Simulation summary

1. Ga3B4As7 [R3m, #160]: PET-OMat-S (machine-learned potential) compression modulus 87 GPa
2. NaRbS [P4_2/mmc, #131]: PET-OMAD-S (machine-learned potential) V/N 31.6 Å³/atom [lab value: NaRbS (P4/nmm): volume 27.78 Å³/atom (diffraction)]
3. Sn3O4 [P2_1/c, #14], uniaxial [001] strain of +2%, laterally clamped: r2SCAN+rVV10 frequency of the lowest Γ-point optical mode (negative values denote imaginary frequencies) 76.24 cm⁻¹
4. MgHfAg2 [Fm-3m]: DFT-LDA elastic stiffness c44 67.98 GPa, ν_VRH 0.349, polycrystalline P-wave velocity 4.205 km/s, speed of sound (shear waves, polycrystal) 2.027 km/s, Θ_D (elastic) 261.0 K
5. MgScZn2 [Fm-3m, #225]: r2SCAN meta-GGA V/N 17.5 Å³/atom
6. HfZr2VN4 [P2/m, #10], constrained to the HfZr2TaN4 lattice: DFT (PBEsol) electronic DOS in a window of about ±0.2 eV centered on the Fermi energy 0.406 states/eV per atom, spin polarization P close to the Fermi level 6.34 %, largest local spin magnetic moment μ_spin 1.162 μ_B
7. CaAl2O4 [P2_1/m, #11], -1.2% [100] uniaxial strain: r2SCAN meta-GGA V/N 10.2 Å³/atom [lab value: unstrained CaAl2O4 (P21/c): volume 12.73 Å³/atom (diffraction)]
8. Th3P4-type Zr3N4, +1% equibiaxial strain in (110): GAM V/N 11.7 Å³/atom [lab value: unstrained Zr3N4 (I-43d): volume 10.94 Å³/atom (diffraction)]
9. Ba2CaB2Se4S2 [P-1, #2]: DD-RSH-CAM theoretical band gap E_g 3.23 eV
10. LiCd2AlSe4 [I-42m, #121]: N12 formation energy -0.74 eV per atom
11. VPd [P4/mmm, #123]: vdW-DF3-opt1 V/N 13.7 Å³/atom
12. Al2BP2As [I-4m2, #119], -1.6% equibiaxial strain in (001): PET-OMat-S (machine-learned potential) elastic strain energy 4.628 meV/atom, mean in-plane stress (negative in compression) -2.592 GPa
13. RhSn2 [Fm-3m, #225]: mBEEF electronic DOS in a window of about ±0.2 eV centered on the Fermi energy 0.362 states/eV per atom, average electron speed at the Fermi level 8.919 10⁵ m/s
14. SrCaZnAs2 [Cmc2_1, #36], +0.8% equibiaxial strain in (100): PET-OMAD-S (machine-learned potential) frequency of the lowest Γ-point optical mode (negative values denote imaginary frequencies) 76.85 cm⁻¹
15. NiO2F2 [P-1, #2], +2.4% [010] uniaxial strain: r2SCAN+rVV10 theoretical band gap E_g 0.98 eV
16. double perovskite Sr2AlNbO6: HLE17 photon energy at which the absorption coefficient reaches 10 μm⁻¹ 3.988 eV, reflectance R at λ = 589 nm 14.00 %, n(589 nm) 2.196, extinction coefficient k at 589 nm 0.000, n(193 nm) 1.454, extinction coefficient k at 193 nm 0.267
17. Ti3In [P4/mmm]: r2SCAN+SOC formation energy -0.14 eV per atom
18. Sr2TaNbO7 [Cm], -1.5% biaxial strain in the (001) plane: r2SCAN meta-GGA frequency of the lowest Γ-point optical mode (negative values denote imaginary frequencies) 72.53 cm⁻¹, one-third of the trace of the high-frequency dielectric tensor 3.174, zero-frequency electronic refractive index (directional average) 1.782
19. HgZnSe2 [Pmc21]: Stillinger-Weber (force field) frequency of the lowest Γ-point optical mode (negative values denote imaginary frequencies) 47.72 cm⁻¹
20. CaNi3ZnAl [P2/m, #10], -1.5% [100] uniaxial strain: r2SCAN meta-GGA cell length a 4.883 Å, unit-cell edge length b 3.972 Å, cell length c 5.103 Å, mass per unit volume 5.829 g/cc, mean nearest-neighbour distance 2.521 Å, shortest center-to-vertex distance in the Zn coordination polyhedron 2.546 Å
21. MoZrCrRu [P4mm, #99]: r2SCAN meta-GGA (remark: without LO-TO splitting) maximum zone-center phonon frequency (no LO-TO splitting) 302 cm⁻¹
22. InGa3Al4As8 [R3m]: r2SCAN meta-GGA mass per unit volume 4.556 g/cc, mean nearest-neighbour distance 2.463 Å, cell length a 4.049 Å, cell length c 79.44 Å, ⟨d⟩ from the As site to its 4 NNs 2.481 Å
23. ZnSc2ZrN4 [I-4]: RPA@r2SCAN formation energy -1.29 eV per atom
24. Li4CdN2 [R-3m]: r2SCAN meta-GGA mass per unit volume 3.644 g/cc, mean nearest-neighbour distance 2.049 Å, cell length a 3.595 Å, cell length c 20.54 Å, ⟨d⟩ from the Cd site to its 2 NNs 2.081 Å
25. Ti2W3S4Se6 [P3m1, #156]: r2SCAN+rVV10 (remark: without LO-TO splitting) maximum zone-center phonon frequency (no LO-TO splitting) 413 cm⁻¹
26. Ta2NbVS8 [Pmm2, #25]: r2SCAN+D3(BJ) (remark: doubtful) spin polarization P close to the Fermi level 8.72 %
27. ScPt2Cd [I-4m2, #119]: RPA@r2SCAN formation energy -0.87 eV per atom
28. TaNi2Al3 [P4/mmm, #123]: MS2 electronic DOS in a window of about ±0.2 eV centered on the Fermi energy 0.380 states/eV per atom
29. Ti3VC4 [Pm-3m, #221]: r2SCAN-L (remark: doubtful) mixing energy relative to TiC and VC in the Fm-3m structure 5.583 meV/atom
30. NbNS [Immm, #71]: r2SCAN+D3(BJ)+SOC (remark: doubtful: it includes the strain energy of another functional's geometry) formation energy -0.87 eV per atom
31. TaMnRu2 [P4/mmm]: r2SCAN meta-GGA V/N 14.7 Å³/atom
32. orthorhombic perovskite KNbO3, shear strain of +3.38% between the [001] and [100] directions: HISS theoretical lowest direct bandgap 5.240 eV